Simulation summary

- Zn2AsBr (R3m), (11-20) surface plane, 6.1 Å thick: r²SCAN+rVV10 computed electronic band gap 1.9 eV
- Hf2Ta3C5 (C2/m), Vac_{Hf}^× defect, pure-element reservoirs, 30-atom supercell: DFT-PBE defect formation energy 7.4 eV
- ordered PbSe0.75Te0.25 (R-3m), Vac_{Se}^× defect (site 1 of 2), pure-element reservoirs, 32-atom supercell: DFT-PBEsol defect formation energy 2.2 eV
- Pd4Au3Ag2In3 (Imm2), (010) surface plane, 6.3 Å thick: DFT-r2SCAN (remark: doubtful: it includes the strain energy of another functional's geometry) surface energy per unit area 1.1 J m⁻²
- ordered Ga0.625Al0.375As (P3m1), Si_{Ga} defect (site 5 of 5), substitution level 1/15: DFT-PBE a 4.072 Å, lattice parameter c 26.60 Å, doped-site bond distance d_avg, averaged over the 4 nearest neighbours 2.443 Å, per-atom volume change ΔV/V0 0.293 %
- In6Te3Se2S (Cm), ultrathin sheet, 2 monolayers: PET-OMat-S+D3(BJ) (machine-learned potential) cleavage energy 0.3 J m⁻²
- Na5ReO6 (C2/m), Mg_{Na} defect (site 1 of 3), 6.67% Mg-doped: DFT-PBE (remark: doubtful) total spin moment ms of the cell 1 μB, maximum site-projected spin moment 0.286 μB
- Ti8C5 (R-3m), Vac_{C}^× defect (site 1 of 3), 26-atom simulation cell, C-rich chemical potentials: DFT-r2SCAN (remark: doubtful: it includes the strain energy of another functional's geometry) defect formation energy 3.1 eV
- PtSb2 (platinum diantimonide) (P-3m1), (11-20) surface plane, 7.9 Å thick: DFT-PBEsol near-Fermi-level density of states (DOS, window half-width ≈ 0.2 eV) 0.637 states/eV per atom
- MgPt2In3 (R3m), Au_{Pt} defect (next to 5 In and 3 Mg), substitution level 1/8: DFT-PBE near-Fermi-level density of states (DOS, window half-width ≈ 0.4 eV) 0.384 states/eV per atom
- LaAlO3 (lanthanum aluminate) (Imma), Sn_{Al} defect, substitution level 1/8: PBE+D3(BJ) (remark: doubtful: it includes the strain energy of another functional's geometry) substitutional energy 8.0 eV
- PdNi3 (Pmmm): DFT-PBEsol computed electronic band gap 0.0 eV
- TiTaSi4 (Amm2), (010) surface plane, 5.3 Å thick: DFT-PBEsol E_vac − EF 4.7 eV
- tetragonal lanthanum vanadate, (110) surface plane, 10.5 Å thick: PET-OMat-S (machine-learned potential) surface energy per unit area 0.6 J m⁻²
- L12 TiPt3 (Pm-3m), (111) surface, 13.5 Å film: optB88-vdW E_vac − EF 5.4 eV; vs observed: work function = 5.02 eV (single crystal, (111) face, ultraviolet photoelectron spectroscopy)
- Ag3Cu5O4 (Cm), Vac_{O}^× defect (next to 4 Cu), pure-element reservoirs, 24-atom supercell: DFT-r2SCAN (remark: doubtful: it includes the strain energy of another functional's geometry) defect formation energy 2.6 eV